First-principles data

DFT-PBE run on aluminum nitride, +1.2% [11-20] uniaxial strain finished: calculated minimum vertical band gap = 3.969 eV; vs experimental value: unstrained AlN (wurtzite, P63mc): band gap = 6.1 eV (0 K)
MACE-MPA-0 (machine-learned potential) run on hexagonal Al5 Cu1 Ni4 [#187] finished: Voigt–Reuss–Hill shear modulus = 63.16 GPa, VRH-averaged elastic modulus E = 163.0 GPa, c11 = 177.2 GPa, c12 = 85.16 GPa, c13 = 95.13 GPa, c33 = 296.3 GPa
DFT-PBE run on tetragonal Ca1 Cd1 O2 [#123], biaxial ε∥ = +2.4%, (001) plane finished: (001) out-of-plane strain = -1.690 %
DFT-PBE run on rhombohedral As3 Sn4 [#166] finished: formation enthalpy = -0.06 eV per atom
DFT (r2SCAN) run on rhombohedral Al2 As5 Ga5 P2 [#160] finished: mh* (harmonic average over directions) = 0.185 mₑ
DFT-PBEsol run on BN [F-43m] (remark: without LO-TO splitting) finished: highest Γ-point phonon frequency = 1051 cm-1; vs experimental value: highest zone-centre phonon = 1055 cm⁻¹ (zinc blende, UV Raman)
PBE+D3(BJ) run on In2Ga2AsSb3 [R3m] finished: atomic volume = 30.6 A^3/atom
DFT-PBEsol run on orthorhombic Al2 Cu1 Ru1 [#65], biaxial ε∥ = -1%, (100) plane finished: a = 5.793 angstrom, cell parameter along the b axis = 23.80 angstrom, unit cell dimension c = 3.006 angstrom, calculated density = 7.006 g/cm^3, average nearest-neighbor distance = 2.545 angstrom, shortest Ru–neighbor distance in the first coordination shell = 2.526 angstrom
DFT-PBEsol run on Co2Si-type dinickel germanide (remark: doubtful: it includes the strain energy of another functional's geometry) finished: formation enthalpy = -0.36 eV per atom; vs experimental value: formation enthalpy = -110.1 kJ/mol
DFT (LDA) run on monoclinic S4 Sn1 Ti1 [#7], ε_biax = +2.4% in the (001) plane, all other strains zero finished: strain energy per atom = 9.617 meV/atom, average in-plane stress (tensile positive) = 3.048 GPa
EAM (force field) run on L12 Ni3Fe, biaxial ε∥ = +0.8%, (110) plane finished: strain energy per atom = 2.502 meV/atom, average in-plane stress (tensile positive) = 4.695 GPa
GFN1-xTB (tight binding) run on rhombohedral gallium(III) phosphide [#166], biaxial ε∥ = -2.4%, (10-10) plane finished: atomic volume = 22.9 A^3/atom; vs experimental value: unstrained GaP (F-43m): volume = 20.24 Å³/atom (diffraction)
PBE+D3(BJ) run on monoclinic Hf2 S6 Ti1 [#12], biaxial ε∥ = -1%, (001) plane finished: atomic volume = 20.1 A^3/atom
DFT-PBEsol run on monoclinic N5 Sc3 Y2 [#12], biaxial ε∥ = -1.5%, (001) plane finished: atomic volume = 12.2 A^3/atom
CHGNet 0.3.0 (machine-learned potential) run on FeCoAgPb [F-43m], at 3 GPa finished: atomic volume = 16.4 A^3/atom
GFN1-xTB (tight binding) run on GaAlAs2 [Cm], +0.8% uniaxial strain along [100] finished: strain energy per atom = 0.410 meV/atom, uniaxial stress σ (positive in tension) = 0.713 GPa
DFT (r2SCAN) run on orthorhombic Hf2 Mo1 Si4 Ti1 [#47] finished: formation enthalpy = -0.34 eV per atom
DFT (r2SCAN) run on orthorhombic As2 Ge1 S2 Te2 [#44], at 4 GPa finished: longest center-to-vertex distance in the Ge coordination polyhedron = 2.225 angstrom, relative volume change = -7.984 %
DFT (LDA) run on marcasite iron(II) disulfide, biaxial ε∥ = +2%, (001) plane (remark: doubtful) finished: static dielectric constant = 29.1; vs experimental value: unstrained FeS2 (Pa-3): static permittivity = 24.11
PBE+D3(BJ) run on trigonal Mo1 S3 Se1 W1 [#156] finished: atomic volume = 17.9 A^3/atom
DFT (r2SCAN) run on hexagonal dicobalt silicide [#194] finished: electronic density of states near the Fermi level (within about 0.2 eV) = 0.780 states/eV per atom
DFT-PBE run on cubic In1 Li2 Mg1 [#225] finished: lowest Γ-point phonon frequency excluding acoustic modes (imaginary reported as negative) = 140.8 cm-1
DFT-PBEsol run on rhombohedral In1 N5 Sc4 [#166] finished: lowest Γ-point phonon frequency excluding acoustic modes (imaginary reported as negative) = 100.5 cm-1
RPBE run on gold finished: atomic volume = 18.8 A^3/atom; vs experimental value: volume = 16.96 Å³/atom (diffraction)